Simulation summary

Li2CuFeO4 [I-4m2] was studied in r2SCAN, where its highest magnetic moment on any atom equals 3.78 Bohr magnetons, its μ_0M equals 0.00 T and its ferromagnetic stabilization energy relative to the lowest competing magnetic order equals -86 meV per magnetic atom.
Tm2Pd4SnSb [R-3m] was studied in PBE, where its shear modulus G equals 14.3 GPa and its modulus of elasticity equals 41 GPa.
Cs2S [P63/mmc] was studied in GW (G0W0 from HSE06), where its calculated bandgap energy equals 4.4 eV.
Within PBE, NaFePO4 [Cmcm] is found to have an atomic volume of 12 Å3/atom. In experiments on NaFePO4 (Pnma), the volume is 11.12 Å³/atom (diffraction).
Within r2SCAN+rVV10, CaCd2P2 [P-3m1] is found to have a ρ of 4.91 g cm⁻³, a decomposition energy ΔE_d (compound minus competing phases) of -111 meV per atom and a cohesive energy (E_coh) of 3.11 eV per atom. Measurements on CaCd2P2 (P-3m1) find a density of 4.87 g/cm³ (CaAl2Si2 type, X-ray density, X-ray diffraction).
Within r2SCAN+rVV10, CsRbF2 [R-3m] is found to have a ρ of 4.44 g cm⁻³, a decomposition energy ΔE_d (compound minus competing phases) of 5 meV per atom and a cohesive energy (E_coh) of 3.76 eV per atom.
FePtO4 [Cmmm] was studied in r2SCAN, where its atomic volume equals 11 Å3/atom.
Fe2B7 [C2/m] (double counting: fixed, kelvin: 600) was studied in PBEsol+DMFT at 600 K with a fixed double counting, paramagnetic, where its DMFT gap in the paramagnetic phase equals 0.0 eV, its ratio of the DMFT effective mass to the band mass equals 1.3, its Sommerfeld coefficient γ per formula unit from DMFT equals 8.4 mJ/(mol K²), its largest persistent on-site moment along one axis in the paramagnetic DMFT solution equals 0.4 Bohr magnetons and its maximum root-mean-square z component of the instantaneous local moment in DMFT equals 1.72 Bohr magnetons.